Relaxed structures from a DFT study of Ni on Cd's site in CdS (P63mc)

They can include metastable forms and reference structures, such as a clean host or a free molecule. Learned potentials proposed many of the starting structures, and made any amorphous part.

A periodic cell (Cd23NiS24, charge -1, net moment 1 μB), relaxed in HSE06:
48
Lattice="8.2872 0 -6.7361 -4.1436 7.1769 -6.7361 4.1436 7.1769 6.7361" pbc="T T T"
Cd 4.154 4.792 -10.117
Cd 6.158 8.401 -10.135
S 4.132 4.78 -7.569
S 2.043 8.385 -7.576
S 6.201 8.351 -7.573
Cd 4.242 2.365 -6.752
Cd 6.266 5.924 -6.772
Cd -2.091 6.048 -6.753
Cd 2.054 5.978 -6.754
Cd 4.132 9.574 -6.747
S 8.288 2.393 -4.337
S 4.139 2.385 -4.2
S -2.054 5.982 -4.2
S 2.067 5.972 -4.208
S 6.222 5.98 -4.212
S -0.01 9.569 -4.224
S 4.148 9.57 -4.198
S 8.32 9.565 -4.202
S 6.227 13.171 -4.217
Cd 6.269 1.234 -3.402
Cd 8.292 4.722 -3.398
Cd 4.15 4.782 -3.376
Cd 2.058 8.37 -3.383
Cd 6.24 8.37 -3.38
Cd 4.151 11.982 -3.388
Cd 2.063 1.211 -3.3
Cd 0.001 4.768 -3.301
Cd 10.407 8.392 -3.288
S 1.897 1.255 -0.792
S -0.022 4.607 -0.793
S 4.123 4.778 -0.827
S 8.308 4.802 -0.838
S 2.067 8.334 -0.841
S 6.253 8.381 -0.837
S 10.537 8.473 -0.772
S 0 11.95 -0.836
S 4.115 11.961 -0.846
Cd 4.038 2.346 -0.049
Ni 0.024 2.406 0.036
Cd 1.983 5.913 -0.012
Cd 6.208 5.975 -0.018
Cd 10.386 6.072 -0.042
Cd -0.004 9.553 -0.012
Cd 4.147 9.553 -0.023
S 2.065 6.004 2.543
S 6.211 5.997 2.528
S 4.159 9.576 2.506
Cd 4.136 4.785 3.351

A periodic cell (Cd23NiS24, charge +2), relaxed in HSE06:
48
Lattice="8.2872 0 -6.7361 -4.1436 7.1769 -6.7361 4.1436 7.1769 6.7361" pbc="T T T"
S 4.097 4.788 -7.564
S 2.031 8.405 -7.624
S 6.157 8.404 -7.649
Cd 6.269 13.156 -6.762
Cd 4.212 2.439 -6.677
Cd 2.03 6.003 -6.711
Cd 6.096 6.048 -6.721
Cd 8.262 9.524 -6.714
Cd 4.109 9.611 -6.716
S 8.258 2.494 -4.611
S 1.997 5.98 -4.156
S 6.156 6.027 -4.201
S -0.027 9.563 -4.246
S 4.126 9.582 -4.193
S 8.311 9.554 -4.159
S 6.216 13.182 -4.239
S 4.116 2.4 -4.145
S -2.074 5.97 -4.143
Cd -2.094 8.391 -3.454
Cd 6.204 1.203 -3.425
Cd 4.101 4.823 -3.367
Cd 8.235 4.857 -3.428
Cd 2.052 8.381 -3.359
Cd 0.007 11.938 -3.374
Cd 4.14 11.98 -3.375
Cd 8.253 11.96 -3.369
Cd -0.02 4.741 -3.292
Cd 6.206 8.41 -3.337
S 8.307 4.825 -0.891
S 4.092 4.777 -0.827
S 2.049 8.319 -0.814
S 6.308 8.376 -0.801
S -0.006 11.908 -0.837
S 4.127 11.965 -0.833
S 1.772 1.179 -0.728
S 10.722 8.56 -0.691
S -0.12 4.562 -0.597
Ni 0.107 2.454 -0.062
Cd 4.166 9.546 -0.053
Cd 4.076 2.39 -0.034
Cd 6.201 5.968 -0.01
Cd 2.069 5.964 0.084
Cd 2.047 13.053 0.053
S 6.203 5.978 2.533
S 4.163 9.592 2.51
S 2.073 6.016 2.608
Cd 6.173 8.348 3.355
Cd 2.134 8.427 3.374

A periodic cell (Cd23NiS24, charge +2, net moment 2 μB), relaxed in HSE06:
48
Lattice="8.2872 0 -6.7361 -4.1436 7.1769 -6.7361 4.1436 7.1769 6.7361" pbc="T T T"
S 4.103 4.782 -7.569
S 2.028 8.402 -7.607
S 6.206 8.352 -7.611
Cd 6.187 5.956 -6.753
Cd 4.178 2.418 -6.686
Ni 8.261 2.399 -6.713
Cd -2.129 6.001 -6.695
Cd 2.039 6.01 -6.72
Cd 8.274 9.541 -6.718
Cd 4.129 9.576 -6.74
S 8.283 2.408 -4.453
S 4.12 2.396 -4.153
S -2.067 5.976 -4.159
S 2.021 5.992 -4.179
S 6.192 5.989 -4.224
S -0.011 9.569 -4.224
S 4.138 9.584 -4.202
S 8.3 9.561 -4.174
S 6.206 13.166 -4.233
Cd 6.223 1.203 -3.415
Cd 4.109 4.81 -3.366
Cd 8.261 4.797 -3.421
Cd -2.089 8.391 -3.416
Cd 2.058 8.386 -3.353
Cd 6.207 8.382 -3.355
Cd -0.005 11.95 -3.373
Cd 4.129 11.981 -3.37
Cd 8.26 11.96 -3.368
Cd 2.015 1.217 -3.331
Cd -0.01 4.744 -3.314
S 8.302 4.791 -0.877
S 4.146 4.804 -0.832
S 2.047 8.318 -0.818
S 6.25 8.395 -0.824
S -0.01 11.94 -0.837
S 4.094 12.012 -0.831
S 1.823 1.324 -0.728
S -0.01 4.537 -0.727
S 10.562 8.518 -0.737
Cd 4.136 9.577 -0.052
Cd 4.088 2.41 -0.026
Cd 2.064 5.934 0.048
Cd 6.23 5.988 0.002
Cd 10.38 6.004 -0.032
S 4.138 9.586 2.488
S 2.067 6.015 2.581
S 6.201 6.016 2.552
Cd 2.111 8.417 3.398

A periodic cell (Cd23NiS24, charge +4), relaxed in HSE06:
48
Lattice="8.2872 0 -6.7361 -4.1436 7.1769 -6.7361 4.1436 7.1769 6.7361" pbc="T T T"
Cd 4.207 4.791 -10.023
Cd 1.619 8.121 -9.915
S 4.186 4.808 -7.518
S 2.023 8.348 -7.518
S 6.256 8.375 -7.483
Cd -2.011 5.947 -6.677
Cd 6.22 5.993 -6.678
Cd 4.119 9.49 -6.746
Cd 8.327 9.614 -6.662
Cd 3.774 2.545 -6.633
Cd 2.102 5.967 -6.65
Cd 0.072 9.661 -6.643
Cd 6.179 12.77 -6.599
S 7.314 1.824 -6.33
S 4.14 2.472 -4.168
S -2.057 6.017 -4.169
S 6.223 5.971 -4.191
S 4.172 9.594 -4.235
S 0.086 9.659 -4.151
S 6.286 13.132 -4.158
S 2.114 6.021 -4.138
S 8.296 9.597 -4.131
Cd 0.046 4.809 -3.46
Cd 2.065 1.23 -3.395
Cd 6.198 8.392 -3.409
Cd 4.156 4.848 -3.271
Cd 2.157 8.411 -3.341
Cd 4.189 11.922 -3.325
Cd 0.119 12.016 -3.278
Cd 8.329 5.304 -3.176
Cd -1.552 8.181 -3.138
S 6.168 8.322 -0.87
S 10.177 8.272 -0.857
S 2.06 1.301 -0.796
S 0.073 4.721 -0.836
S 8.22 4.732 -0.799
S 4.189 4.808 -0.773
S 2.034 8.358 -0.806
S 0.046 12.004 -0.769
S 4.18 11.997 -0.805
Ni 0.565 2.723 -0.38
Cd 4.111 9.583 -0.075
Cd 2.172 6.011 0.035
Cd 6.208 6.006 0.126
S 4.215 9.624 2.482
S 2.17 5.975 2.573
S 6.304 6.025 2.624
Cd 2.145 8.43 3.01

A periodic cell (Cd23NiS24, charge +4), relaxed in HSE06 with forces of up to 0.18 eV/Å left:
48
Lattice="8.2872 0 -6.7361 -4.1436 7.1769 -6.7361 4.1436 7.1769 6.7361" pbc="T T T"
Cd 4.203 4.786 -10.011
Cd 1.733 8.141 -9.863
S 4.151 4.828 -7.51
S 2.008 8.386 -7.457
S 6.221 8.34 -7.424
Cd -2.135 6.04 -6.751
Cd 3.894 2.526 -6.685
Cd 6.236 5.916 -6.671
Cd 4.114 9.505 -6.652
Cd 2.092 6 -6.63
Cd 8.28 9.574 -6.6
Cd 6.186 12.835 -6.558
S 7.591 1.988 -6.481
S 4.28 2.475 -4.21
S 6.234 5.986 -4.167
S -2.147 6.093 -4.217
S 2.171 6.072 -4.117
S 0.054 9.617 -4.133
S 4.189 9.592 -4.138
S 8.314 9.574 -4.064
S 6.257 13.121 -4.103
Cd 0.006 5.063 -3.525
Cd 4.179 4.826 -3.259
Cd 2.146 8.448 -3.254
Cd 6.204 8.372 -3.306
Cd 0.061 11.978 -3.262
Cd 8.337 5.295 -3.163
Cd 4.195 11.911 -3.208
Cd -1.64 8.217 -3.087
Ni 0.296 2.59 -1.581
S 2.005 1.304 -0.896
S 0.02 4.716 -0.926
S 8.253 4.725 -0.781
S 4.17 4.783 -0.765
S 6.169 8.318 -0.75
S 10.282 8.289 -0.75
S -0.003 11.941 -0.756
S 2.042 8.364 -0.702
S 4.127 12.011 -0.677
Cd 2.105 5.938 -0.019
Cd 4.122 9.592 -0.032
Cd 4.102 2.455 0.099
Cd 6.212 5.936 0.129
S 2.163 5.966 2.537
S 6.291 5.927 2.636
S 4.299 9.672 2.781
Cd 2.154 8.395 3.048
Cd 6.457 8.298 3.257

A periodic cell (Cd23NiS24, charge -2), relaxed in HSE06:
48
Lattice="8.2872 0 -6.7361 -4.1436 7.1769 -6.7361 4.1436 7.1769 6.7361" pbc="T T T"
Cd 4.169 4.797 -10.11
Cd 6.125 8.425 -10.135
S 4.149 4.75 -7.562
S 6.21 8.314 -7.568
S 2.034 8.356 -7.568
Cd 6.341 5.853 -6.796
Cd -2.1 6.125 -6.759
Cd 8.273 9.562 -6.752
Ni 8.265 2.357 -6.71
Cd 2.068 5.945 -6.744
Cd 4.133 9.536 -6.744
S 8.292 2.358 -4.468
S 4.14 2.361 -4.182
S -2.034 5.987 -4.192
S 2.075 5.958 -4.192
S 6.25 5.958 -4.218
S -0.004 9.57 -4.201
S 4.153 9.563 -4.189
S 8.321 9.564 -4.196
S 6.226 13.161 -4.205
Cd 6.317 1.248 -3.402
Cd 8.314 4.64 -3.415
Cd 4.176 4.764 -3.373
Cd 6.248 8.347 -3.381
Cd 2.059 8.361 -3.374
Cd 4.157 11.979 -3.364
Cd 0.001 4.752 -3.255
Cd 2.057 1.226 -3.222
Cd 10.396 8.375 -3.234
S 0.016 4.445 -0.761
S 4.131 4.77 -0.823
S 8.302 4.768 -0.842
S 2.046 8.31 -0.831
S 6.23 8.362 -0.836
S -0.002 11.964 -0.826
S 4.099 11.96 -0.822
S 1.813 1.356 -0.721
S 10.577 8.498 -0.729
Cd 4.02 2.326 -0.041
Cd 1.948 5.863 -0.02
Cd 6.214 5.955 -0.001
Cd 10.356 6.093 -0.046
Cd 4.12 9.538 -0.009
Cd 8.388 9.488 -0.013
S 2.059 5.998 2.548
S 4.15 9.561 2.512
S 6.224 6.012 2.551
Cd 4.14 4.796 3.36

A periodic cell (Cd23NiS24, charge -2), relaxed in HSE06:
48
Lattice="8.2872 0 -6.7361 -4.1436 7.1769 -6.7361 4.1436 7.1769 6.7361" pbc="T T T"
Cd 4.161 4.786 -10.108
Cd 6.176 8.397 -10.12
S 4.142 4.75 -7.56
S 6.209 8.316 -7.568
S 2.03 8.364 -7.57
Cd 6.298 5.879 -6.784
Ni 8.245 2.371 -6.702
Cd 2.064 5.955 -6.746
Cd -2.113 6.073 -6.74
Cd 4.132 9.532 -6.734
Cd 8.276 9.552 -6.747
S 8.304 2.364 -4.356
S 4.143 2.365 -4.184
S -2.042 5.977 -4.188
S 2.078 5.959 -4.201
S 6.248 5.952 -4.224
S 0.004 9.571 -4.202
S 4.156 9.562 -4.188
S 8.315 9.562 -4.201
S 6.226 13.154 -4.207
Cd 6.285 1.221 -3.391
Cd 8.313 4.688 -3.401
Cd 4.17 4.77 -3.373
Cd 6.246 8.345 -3.382
Cd 2.068 8.358 -3.373
Cd 4.152 11.972 -3.363
Cd 2.05 1.227 -3.265
Cd 0.01 4.755 -3.301
Cd 10.385 8.376 -3.286
S 0.024 4.562 -0.789
S 4.147 4.778 -0.825
S 8.297 4.755 -0.842
S 2.053 8.319 -0.831
S 6.227 8.365 -0.838
S 10.496 8.429 -0.774
S -0.008 11.951 -0.823
S 4.096 11.972 -0.821
S 1.881 1.299 -0.747
Cd 4.05 2.359 -0.023
Cd 2.003 5.898 -0.006
Cd 6.225 5.966 0.005
Cd 10.352 6.035 -0.029
Cd 8.351 9.507 -0.003
Cd 4.125 9.55 -0.021
S 2.071 5.989 2.544
S 4.144 9.561 2.508
S 6.225 6.013 2.552
Cd 4.15 4.793 3.365

A periodic cell (Cd23NiS24, charge +3, net moment 1 μB), relaxed in HSE06 with forces of up to 0.13 eV/Å left:
48
Lattice="8.2872 0 -6.7361 -4.1436 7.1769 -6.7361 4.1436 7.1769 6.7361" pbc="T T T"
Cd 4.188 4.775 -10.02
Cd 1.65 8.13 -9.932
S 4.141 4.79 -7.515
S 2.074 8.354 -7.532
S 6.245 8.368 -7.487
Cd -2.056 5.943 -6.696
Cd 2.07 5.965 -6.661
Cd 6.178 5.971 -6.679
Cd 4.141 9.535 -6.748
Cd 0.047 9.586 -6.685
Cd 8.317 9.585 -6.644
Cd 6.186 12.909 -6.628
S 7.467 1.899 -6.265
S 4.146 2.46 -4.179
S -2.077 5.989 -4.174
S 6.184 5.988 -4.176
S 0.062 9.637 -4.172
S 4.165 9.591 -4.232
S 6.258 13.113 -4.157
S 2.099 6.027 -4.15
S 8.311 9.57 -4.113
Cd 0.033 4.829 -3.401
Cd 6.19 8.402 -3.379
Cd 4.128 4.833 -3.268
Cd 2.142 8.413 -3.338
Cd 4.16 11.922 -3.32
Cd 0.082 11.994 -3.277
Cd 8.31 5.335 -3.19
Cd -1.566 8.149 -3.144
S 2.122 1.182 -0.82
S 0.003 4.836 -0.825
S 4.128 4.776 -0.765
S 8.233 4.769 -0.804
S 6.182 8.317 -0.844
S 10.279 8.321 -0.796
S 2.062 8.399 -0.802
S 0.01 11.964 -0.767
S 4.154 11.982 -0.799
Ni 0.699 2.798 -0.608
Cd 2.104 6.035 0.012
Cd 4.143 9.584 -0.03
Cd 6.168 5.974 0.091
Cd 8.039 9.652 0.071
S 4.236 9.629 2.533
S 2.159 6 2.567
S 6.266 5.989 2.594
Cd 2.176 8.441 3.145
Cd 6.241 8.368 3.352

A periodic cell (Cd23NiS24, charge +3, net moment 3 μB), relaxed in HSE06 with forces of up to 0.11 eV/Å left:
48
Lattice="8.2872 0 -6.7361 -4.1436 7.1769 -6.7361 4.1436 7.1769 6.7361" pbc="T T T"
Cd 4.188 4.763 -10.017
Cd 1.687 8.144 -9.972
S 2.1 8.356 -7.563
S 4.155 4.783 -7.514
S 6.262 8.364 -7.483
Cd -2.07 5.968 -6.705
Cd 2.082 5.976 -6.677
Cd 6.202 5.953 -6.687
Cd 4.157 9.527 -6.745
Cd 0.094 9.6 -6.695
Cd 8.322 9.592 -6.641
Cd 6.167 12.881 -6.613
S 7.336 1.83 -6.162
S 4.151 2.47 -4.182
S -2.084 5.987 -4.181
S 2.11 6.043 -4.164
S 6.187 5.989 -4.184
S 0.053 9.633 -4.182
S 4.165 9.6 -4.229
S 8.315 9.56 -4.108
S 6.25 13.089 -4.144
Cd 0.045 4.846 -3.435
Cd 6.186 8.403 -3.38
Cd 4.129 4.839 -3.269
Cd 2.138 8.425 -3.337
Cd 4.149 11.924 -3.298
Cd 0.067 11.987 -3.277
Cd 8.312 5.341 -3.195
Cd -1.568 8.142 -3.141
S 2.171 1.2 -0.829
S 8.224 4.749 -0.815
S 4.15 4.788 -0.767
S 0.044 4.867 -0.846
S 6.158 8.321 -0.844
S 10.206 8.271 -0.775
S 2.069 8.421 -0.806
S 0.001 11.973 -0.767
S 4.156 11.995 -0.781
Ni 0.635 2.76 -0.632
Cd 2.139 6.063 0.003
Cd 4.141 9.601 -0.01
Cd 6.182 5.979 0.097
Cd 8.021 9.649 0.071
S 2.159 6.004 2.558
S 6.257 5.987 2.602
S 4.237 9.626 2.555
Cd 2.179 8.439 3.175
Cd 6.261 8.367 3.337

A periodic cell (Cd23NiS24, charge +4, net moment 2 μB), relaxed in HSE06 with forces of up to 0.16 eV/Å left:
48
Lattice="8.2872 0 -6.7361 -4.1436 7.1769 -6.7361 4.1436 7.1769 6.7361" pbc="T T T"
S 4.115 4.789 -7.583
S 6.208 8.332 -7.613
S 2.051 8.397 -7.61
Cd 6.213 5.929 -6.758
Cd 4.197 2.419 -6.699
Ni 8.29 2.393 -6.719
Cd -2.119 6.005 -6.695
Cd 2.055 6.009 -6.737
Cd 8.288 9.531 -6.732
Cd 4.148 9.576 -6.742
S 8.287 2.396 -4.467
S 4.125 2.383 -4.169
S -2.059 5.966 -4.166
S 2.043 5.974 -4.194
S 6.207 5.982 -4.229
S 0 9.569 -4.226
S 4.146 9.572 -4.202
S 8.315 9.55 -4.189
S 6.22 13.157 -4.227
Cd 6.224 1.196 -3.416
Cd 4.128 4.792 -3.379
Cd 8.277 4.786 -3.417
Cd -2.077 8.381 -3.417
Cd 2.061 8.367 -3.373
Cd 6.217 8.367 -3.37
Cd 0.005 11.949 -3.373
Cd 8.271 11.946 -3.381
Cd 4.14 11.971 -3.377
Cd 2.023 1.217 -3.343
Cd 0.001 4.729 -3.344
S 8.325 4.796 -0.877
S 4.156 4.795 -0.842
S 2.059 8.313 -0.832
S 6.273 8.39 -0.832
S 0.009 11.93 -0.838
S 4.097 12.008 -0.835
S 1.828 1.316 -0.737
S 0.002 4.512 -0.742
S 10.599 8.516 -0.741
Cd 4.152 9.57 -0.074
Cd 4.11 2.408 -0.025
Cd 2.078 5.924 0.036
Cd 6.243 5.986 -0.001
Cd 10.402 6.009 -0.021
S 6.214 6.007 2.548
S 4.15 9.574 2.467
S 2.08 6.006 2.572
Cd 2.121 8.402 3.387

A periodic cell (Cd23NiS24, charge +2), relaxed in DD-RSH-CAM:
48
Lattice="8.2872 0 -6.7361 -4.1436 7.1769 -6.7361 4.1436 7.1769 6.7361" pbc="T T T"
Cd 6.172 8.393 -10.162
S 4.096 4.799 -7.563
S 2.051 8.403 -7.606
S 6.177 8.387 -7.609
Cd 4.197 2.412 -6.709
Cd 2.031 6.013 -6.73
Cd 6.164 6.002 -6.741
Cd 4.122 9.607 -6.735
Cd 8.26 9.551 -6.729
S 8.282 2.412 -4.415
S 4.124 2.388 -4.167
S -2.078 5.965 -4.167
S 2.034 5.978 -4.185
S 6.189 5.994 -4.2
S -0.008 9.565 -4.225
S 4.135 9.571 -4.197
S 8.299 9.553 -4.184
S 6.208 13.165 -4.223
Cd 6.246 1.215 -3.42
Cd 4.115 4.793 -3.362
Cd 8.263 4.767 -3.42
Cd 2.053 8.373 -3.36
Cd -0.007 11.947 -3.376
Cd 4.134 11.969 -3.371
Cd 8.257 11.951 -3.366
Cd 2.046 1.184 -3.315
Cd -0.017 4.762 -3.293
Cd 6.208 8.381 -3.348
Cd 10.386 8.398 -3.308
S 8.295 4.819 -0.869
S 1.923 1.214 -0.756
S 4.113 4.798 -0.823
S 2.054 8.357 -0.82
S 6.248 8.396 -0.812
S -0.014 11.946 -0.835
S 4.113 11.973 -0.832
S -0.063 4.682 -0.733
S 10.521 8.496 -0.749
Ni 0.033 2.435 -0.034
Cd 4.086 2.383 -0.036
Cd 2.025 5.962 0.028
Cd 6.207 5.986 -0.012
Cd 10.379 6.04 -0.035
Cd 4.142 9.566 -0.012
Cd 2.04 13.145 0.03
S 6.208 5.988 2.535
S 4.154 9.576 2.532
S 2.068 6.006 2.571

A periodic cell (Cd23NiS24, net moment 2 μB), relaxed in DD-RSH-CAM with forces of up to 0.11 eV/Å left:
48
Lattice="8.2872 0 -6.7361 -4.1436 7.1769 -6.7361 4.1436 7.1769 6.7361" pbc="T T T"
S 4.108 4.784 -7.571
S 2.068 8.381 -7.611
S 6.191 8.367 -7.608
Cd 6.184 5.976 -6.757
Cd 4.196 2.397 -6.717
Cd 2.043 5.988 -6.74
Cd 8.275 9.537 -6.74
Cd 4.134 9.585 -6.736
S 8.295 2.411 -4.379
S 4.134 2.394 -4.172
S -2.062 5.97 -4.175
S 2.05 5.982 -4.195
S 6.199 5.995 -4.213
S 0.003 9.569 -4.228
S 4.148 9.57 -4.199
S 8.309 9.56 -4.196
S 6.221 13.163 -4.229
Cd 6.255 1.216 -3.428
Cd 4.133 4.799 -3.374
Cd 8.277 4.769 -3.42
Cd -2.1 8.395 -3.427
Cd 2.067 8.375 -3.372
Cd 6.23 8.381 -3.364
Cd 0.009 11.953 -3.382
Cd 4.154 11.973 -3.385
Cd 8.278 11.957 -3.379
Cd 2.063 1.186 -3.342
Cd 0.003 4.768 -3.312
S 8.305 4.8 -0.868
S 1.967 1.2 -0.781
S -0.034 4.667 -0.758
S 4.123 4.782 -0.829
S 2.065 8.338 -0.832
S 6.259 8.375 -0.827
S 10.504 8.472 -0.766
S -0.002 11.93 -0.838
S 4.125 11.951 -0.844
Ni 0.052 2.405 -0.034
Cd 4.115 2.372 -0.038
Cd 2.038 5.948 0.027
Cd 6.214 5.969 -0.02
Cd 10.386 6.025 -0.042
Cd 4.153 9.545 -0.019
Cd 2.056 13.125 0.021
S 6.22 5.982 2.526
S 4.163 9.577 2.523
S 2.078 6.004 2.57
Cd 2.108 8.401 3.42

A periodic cell (Cd23NiS24, charge -1, net moment 1 μB), relaxed in DD-RSH-CAM:
48
Lattice="8.2872 0 -6.7361 -4.1436 7.1769 -6.7361 4.1436 7.1769 6.7361" pbc="T T T"
Cd 4.154 4.793 -10.115
Cd 6.169 8.398 -10.13
S 4.131 4.78 -7.566
S 2.048 8.383 -7.577
S 6.203 8.352 -7.57
Cd 4.229 2.365 -6.753
Cd 6.261 5.93 -6.77
Cd -2.087 6.039 -6.751
Cd 2.054 5.979 -6.754
Ni 8.306 2.402 -6.7
Cd 4.133 9.571 -6.747
S 8.298 2.399 -4.305
S 4.138 2.386 -4.202
S -2.055 5.981 -4.199
S 2.067 5.971 -4.209
S 6.221 5.98 -4.21
S -0.005 9.57 -4.224
S 4.148 9.571 -4.198
S 8.315 9.569 -4.207
S 6.228 13.171 -4.218
Cd 6.269 1.235 -3.404
Cd 8.294 4.732 -3.392
Cd 4.15 4.781 -3.375
Cd 2.06 8.369 -3.384
Cd 6.239 8.37 -3.381
Cd 4.151 11.983 -3.389
Cd 2.064 1.209 -3.303
Cd 0.001 4.768 -3.303
Cd 10.398 8.389 -3.303
S 1.925 1.24 -0.797
S -0.021 4.636 -0.797
S 4.126 4.779 -0.826
S 8.303 4.798 -0.833
S 2.07 8.339 -0.841
S 6.244 8.382 -0.839
S 10.497 8.452 -0.795
S 0 11.952 -0.833
S 4.118 11.959 -0.848
Cd 4.049 2.348 -0.048
Cd 1.99 5.92 -0.014
Cd 6.208 5.978 -0.017
Cd 10.38 6.062 -0.042
Cd -0.003 9.553 -0.015
Cd 4.146 9.556 -0.021
S 2.069 6.002 2.54
S 6.21 5.997 2.528
S 4.158 9.575 2.511
Cd 4.137 4.785 3.353

A periodic cell (Cd23NiS24, charge -1, net moment 1 μB), relaxed in DD-RSH-CAM with forces of up to 0.10 eV/Å left:
48
Lattice="8.2872 0 -6.7361 -4.1436 7.1769 -6.7361 4.1436 7.1769 6.7361" pbc="T T T"
S 4.134 4.775 -7.58
S 6.207 8.347 -7.572
S 2.041 8.379 -7.576
Cd 6.231 5.935 -6.759
Cd 4.189 2.382 -6.74
Ni 8.289 2.396 -6.67
Cd -2.099 6.012 -6.744
Cd 2.058 5.974 -6.747
Cd 4.132 9.567 -6.731
S 8.297 2.397 -4.274
S 4.145 2.389 -4.192
S -2.055 5.983 -4.197
S 2.063 5.982 -4.202
S 6.224 5.981 -4.215
S 0 9.569 -4.217
S 4.152 9.574 -4.196
S 8.31 9.565 -4.196
S 6.224 13.169 -4.22
Cd 2.059 1.208 -3.359
Cd 6.227 1.201 -3.379
Cd 0.008 4.765 -3.359
Cd 4.146 4.794 -3.384
Cd 8.292 4.787 -3.372
Cd -2.066 8.377 -3.373
Cd 2.073 8.377 -3.381
Cd 6.23 8.375 -3.38
Cd 4.152 11.973 -3.384
Cd 8.291 11.964 -3.386
S 1.909 1.274 -0.806
S -0.005 4.607 -0.807
S 4.126 4.778 -0.844
S 8.3 4.795 -0.836
S 2.056 8.332 -0.841
S 6.248 8.371 -0.841
S 10.507 8.462 -0.8
S -0.004 11.95 -0.849
S 4.113 11.977 -0.842
Cd 4.084 2.38 -0.026
Cd 2.033 5.937 0
Cd 6.203 5.975 -0.011
Cd 10.38 6.023 -0.029
Cd -0.002 9.557 -0.005
Cd 4.142 9.557 -0.042
S 2.072 5.996 2.546
S 6.224 5.996 2.534
S 4.156 9.575 2.492
Cd 4.152 4.785 3.346
Cd 2.108 8.394 3.383

A periodic cell (Cd23NiS24, charge +4), relaxed in DD-RSH-CAM with forces of up to 0.14 eV/Å left:
48
Lattice="8.2872 0 -6.7361 -4.1436 7.1769 -6.7361 4.1436 7.1769 6.7361" pbc="T T T"
Cd 1.691 8.173 -9.846
S 4.099 4.712 -7.512
S 2.352 8.318 -7.508
S 6.322 8.363 -7.444
Cd 2.041 5.908 -6.684
Cd -2.148 6.028 -6.712
Cd 4.315 9.675 -6.686
S 7.765 2.72 -6.615
Cd 5.922 6.078 -6.559
Cd 0.314 9.318 -6.551
Cd 8.343 9.633 -6.558
Cd 6.197 13.163 -6.606
S 4.213 2.379 -4.284
S -2.189 5.969 -4.174
S 4.155 9.591 -4.182
S 6.042 5.93 -4.087
S 1.982 6.017 -4.144
S 0.022 9.603 -4.108
S 6.177 13.148 -4.131
S 8.291 9.521 -4.048
Cd -0.091 4.729 -3.682
Cd 3.952 4.695 -3.353
Cd 2.129 8.402 -3.328
Cd 6.152 8.368 -3.334
Cd 4.076 11.943 -3.319
Cd 8.212 11.923 -3.286
Cd 8.196 5.305 -3.154
Cd -0.016 11.95 -3.2
Cd -1.61 8.09 -3.117
S 2.439 1.14 -0.947
S 3.616 4.412 -0.827
S -0.253 4.559 -0.779
S 6.172 8.2 -0.815
S 2.037 8.412 -0.796
S 10.602 8.633 -0.85
S 4.082 11.996 -0.789
Ni 1.56 3.133 -0.667
S 8.219 4.88 -0.737
S -0.07 11.997 -0.709
Cd 8.192 9.493 -0.051
Cd 4.186 9.585 -0.09
Cd 5.966 5.824 0.028
Cd 2.174 6.192 0.207
S 6.124 5.882 2.521
S 4.284 9.527 2.462
S 2.068 5.995 2.672
Cd 6.319 8.27 3.248
Cd 2.198 8.472 3.214

A periodic cell (Cd23NiS24, charge +4, net moment 2 μB), relaxed in DD-RSH-CAM with forces of up to 0.14 eV/Å left:
48
Lattice="8.2872 0 -6.7361 -4.1436 7.1769 -6.7361 4.1436 7.1769 6.7361" pbc="T T T"
Cd 1.683 8.176 -9.868
S 4.069 4.732 -7.507
S 2.366 8.31 -7.529
S 6.324 8.367 -7.452
Cd 2.026 5.924 -6.654
Cd 4.313 9.673 -6.69
Cd 5.937 6.065 -6.587
Cd 0.34 9.336 -6.595
Cd 8.326 9.642 -6.55
Cd 6.209 13.189 -6.613
S 7.635 2.705 -6.501
S 4.208 2.413 -4.278
S -2.202 5.967 -4.186
S -0.004 9.594 -4.151
S 4.155 9.583 -4.191
S 6.046 5.948 -4.103
S 1.965 6.016 -4.109
S 6.174 13.145 -4.136
S 8.303 9.525 -4.041
Cd -0.114 4.728 -3.671
Cd 3.969 4.728 -3.328
Cd 2.114 8.417 -3.345
Cd 6.161 8.379 -3.337
Cd 4.097 11.927 -3.302
Cd 8.206 11.926 -3.274
Cd 8.195 5.311 -3.173
Cd -0.022 11.934 -3.218
Cd -1.619 8.087 -3.123
S 2.504 1.061 -1.012
S -0.323 4.5 -0.795
S 3.707 4.497 -0.785
S 8.256 4.876 -0.76
S 6.152 8.212 -0.812
S 2.031 8.448 -0.809
S 10.509 8.618 -0.789
S 4.096 11.975 -0.772
Ni 1.611 3.106 -0.718
S -0.075 11.992 -0.728
Cd 8.158 9.514 -0.053
Cd 6.039 5.841 0.029
Cd 4.178 9.581 -0.044
Cd 2.001 13.168 0.012
Cd 2.21 6.251 0.203
S 6.143 5.84 2.516
S 4.286 9.514 2.519
S 2.073 5.999 2.66
Cd 6.351 8.227 3.188
Cd 2.196 8.463 3.278

A periodic cell (Cd23NiS24, charge -2), relaxed in DD-RSH-CAM with forces of up to 0.12 eV/Å left:
48
Lattice="8.2872 0 -6.7361 -4.1436 7.1769 -6.7361 4.1436 7.1769 6.7361" pbc="T T T"
Cd 4.16 4.793 -10.091
Cd 6.165 8.411 -10.134
S 6.203 8.321 -7.585
S 2.048 8.355 -7.579
S 4.132 4.749 -7.541
Cd 6.259 5.902 -6.769
Cd -2.09 6.04 -6.724
Cd 2.055 5.955 -6.739
Cd 4.133 9.531 -6.723
Cd -0.021 9.556 -6.727
Cd 8.264 9.555 -6.74
S 8.294 2.365 -4.485
S 4.153 2.379 -4.164
S -2.04 5.98 -4.174
S 2.081 5.956 -4.193
S 6.245 5.95 -4.224
S 0.009 9.578 -4.183
S 4.156 9.566 -4.18
S 8.317 9.573 -4.191
S 6.241 13.162 -4.206
Cd 6.293 1.226 -3.397
Cd 8.3 4.68 -3.407
Cd 4.173 4.781 -3.355
Cd 2.075 8.358 -3.366
Cd 6.244 8.35 -3.389
Cd 4.165 11.976 -3.365
Cd 2.066 1.219 -3.293
Cd 0.016 4.744 -3.336
Cd 10.381 8.383 -3.306
Cd 0.015 11.969 -3.346
S 8.285 4.743 -0.856
S 1.945 1.303 -0.751
S 0.023 4.585 -0.788
S 4.143 4.778 -0.804
S 2.032 8.307 -0.823
S 6.213 8.349 -0.846
S 10.421 8.425 -0.759
S -0.003 11.965 -0.797
S 4.102 11.957 -0.825
Ni -0.022 2.361 -0.115
Cd 2.032 5.913 0.034
Cd 6.227 5.958 0.015
Cd 10.333 5.995 -0.015
Cd 4.114 9.536 -0.039
Cd 8.277 9.528 0.032
S 4.152 9.547 2.506
S 2.073 5.988 2.578
S 6.226 6.008 2.566
